DFT results

According to PBE0@PBE, HfO2 (Pca21) has a calculated band-gap energy of 7.03 eV. Experiment gives HfO2 (monoclinic, P21/c) a band gap of 5.7 eV.
At the MACE-MPA-0 (machine-learned potential) level, SiO2 (I4/mmm) (+0.5% biaxial strain in the (001) plane) shows a volume of 17.9 Å^3/atom. In experiments on unstrained SiO2 (P3221), the volume is 13.03 Å³/atom (diffraction).
At the DFT (PBE) level, Mo3Ru3Al5 (Cm) shows a N(E) within ~0.4 eV of E<sub>F</sub> of 0.733 states/eV per atom.
According to DFT-LDA, w-BN (#186) (+1.5% biaxial strain in the (10-10) plane) has a calculated band-gap energy of 5.00 eV. Experimentally, unstrained BN (phase not stated) has a band gap of 5.9 eV (298 K).
According to PET-OMat-S (machine-learned potential), NaFeAs (P4/nmm) (-1% biaxial strain in the (001) plane) has a volume of 17.9 Å^3/atom.
At the DFT-LDA level, a nanosheet of InSe shows an electron affinity χ of 4.50 eV.
According to DFT (PBEsol), Al<sub>3</sub>Cu<sub>2</sub> (#164) has a N(E) within ~0.2 eV of E<sub>F</sub> of 0.261 states/eV per atom, a direction-averaged ω<sub>p</sub> of 6.160 eV, a ħω_p,ab of 6.366 eV, a Drude plasma frequency for light polarized along c of 5.725 eV, a product of resistivity and electron mean free path, averaged over directions of 13.09 10⁻¹⁶ Ω m² and a resistivity–mean free path product in the basal plane of 12.53 10⁻¹⁶ Ω m².
At the DFT (PBE) level, Mg<sub>2</sub>Hg<sub>4</sub>S<sub>5</sub>Se (#156) shows a CBM effective mass of 0.06 m_0.